First-principles data

We ran PBE+D3(BJ) on matlockite-type SrFBr (ε_[110] = -1%, uniaxial) and found that its electron effective mass m* is 0.33 mₑ.
When CdCoO2 (space group Pmmm) (at 4.5 GPa) is calculated with PBE, the magnetic moment is 0.00 μ_B/atom.
We ran PBE on ordered Mg0.5Zn0.5O (space group R3m) (at 12 GPa) and found that its (V − V0)/V0 is -7.908 %.
When ReSeTe (space group P-6m2) is calculated with rev-vdW-DF2, the atomic volume is 22.8 Å^3/atom.
When LuNi2B2Si (space group I4/mmm) is calculated with PBEsol, the atomic volume is 12.3 Å^3/atom.
Experiment gives unstrained MoB (I41/amd) a volume of 10.23 Å³/atom (diffraction). When MoB (molybdenum monoboride) (space group I41/amd) (biaxial ε∥ = -1.2%, (110) plane) is calculated with LDA, the atomic volume is 9.9 Å^3/atom.
When ordered Ta0.25Nb0.75O2 (space group Cmmm) is calculated with SevenNet-0 (machine-learned potential), the Voigt–Reuss–Hill shear modulus is 64.83 GPa and the Hill Young's modulus EH is 176.9 GPa.
We ran PBEsol on AgCuAu (space group I4mm) and found that its ΔHf is -0.01 eV/atom.
When ordered Sn0.5Ge0.5O2 (space group Cmmm) is calculated with SCAN, the ΔHf is -1.83 eV/atom.
When K5AuCS (space group R3m) is calculated with SevenNet-0 (machine-learned potential), the lowest optical phonon frequency at Γ (imaginary shown as negative) is 34.33 cm-1.
We ran PET-OMat-S (machine-learned potential) on V2Ni (space group Fm-3m) (at 6 GPa) (remark: without LO-TO splitting) and found that its highest Γ-point phonon frequency is 245 cm-1.
When KV2O5 (space group Pmmn) is calculated with PBE, the calculated Eg is 0.45 eV.